Simulation summary

AFQMC, under hydrostatic pressure gives MgAl2O4 spinel (Fd-3m) (on the r2SCAN structure) (remark: in a supercell of 14 atoms, carried to the infinite crystal by the RPA) a bulk modulus of 207 GPa. When MgAl2O4 (Fd-3m) is measured, the bulk modulus is 197.9 GPa (cubic).
B3LYP predicts that Ba₂GdInSe₅ (Cmc2₁, No. 36) has a calculated band gap of 2.4 eV. Experiment gives it a band gap of 2.24 eV (diffuse reflectance).
B3LYP predicts that Mn2SiO4 (Pnma) has a bulk modulus of 120 GPa. When it is measured, the bulk modulus is 128.8 GPa (olivine, single crystal, 298 K, adiabatic, Hill average of single-crystal constants, resonance).
r2SCAN0 predicts that Ba₂BiInSe₅ (Cmc2₁, No. 36) (on the r2SCAN+rVV10 structure) has a calculated least direct gap of 2.98 eV.
PBE gives wolframite-type MnMoO₄ (remark: in its own antiferromagnetic order) a net moment of 0.0 μB/atom.
revPBE+D3 predicts that D022 VNi₃ has a volume of 11 Å³/atom. In the lab, it shows a volume of 11.31 Å³/atom (diffraction).
AM05 gives Pb2O3 (P21/c) a volume of 16 Å³/atom. When Pb2O3 (P21/c) is measured, the volume is 15.28 Å³/atom (diffraction).
vdW-DF2 predicts that tetragonal CsAuBr₃ perovskite has a volume of 38 Å³/atom.
PET-OMATPES (a learned potential that was trained on r2SCAN), at its own relaxed structure and not DFT's predicts that Ca(OH)₂ (P3̄m1, No. 164) has a volume of 11 Å³/atom. In experiments on Ca(OH)2 (P-3m1), the volume is 10.96 Å³/atom (diffraction).
optB88-vdW predicts that NaMnF₃ (Pnma, No. 62) has an energy of formation of -2.7 eV/atom.
G0W0 from HSE06 predicts that Pb4(BO3)2(SO4) (P21/c) (on the r2SCAN structure) has a calculated least direct gap of 5.50 eV. In experiments on it, the band gap is 4.03 eV (monoclinic).
HSE06+D3 gives MnSO₄ (Cmcm, No. 63) (remark: D3 may have made this false) a calculated least direct gap of 6.10 eV.
PBE0 predicts that chalcopyrite AgInSe2 (I-42d) has a calculated band gap of 1.6 eV. In the lab, it shows a band gap of 1.24 eV (chalcopyrite, 300 K).
PBE+D3 predicts that K₃YF₆ (P2₁/c, No. 14) has a lattice constant a of 6.330 Å, a lattice constant b of 6.590 Å, a lattice constant c of 10.940 Å and a cell angle β of 124.39 degrees. Experimentally, K3YF6 (P21/c) has a = 6.338, b = 6.543 Å (single crystal, single-crystal X-ray diffraction, on the paper's own axes).
PET-OMATPES (a learned potential that was trained on r2SCAN), at its own relaxed structure and not DFT's predicts that delta-YH₂ has an energy of formation of -0.8 eV/atom. Measurements on it find a formation enthalpy of -54 kcal/mol (298.15 K).
PBE+D3 gives TlBiTe₂ (R3̄m, No. 166) a calculated band gap of 0.3 eV.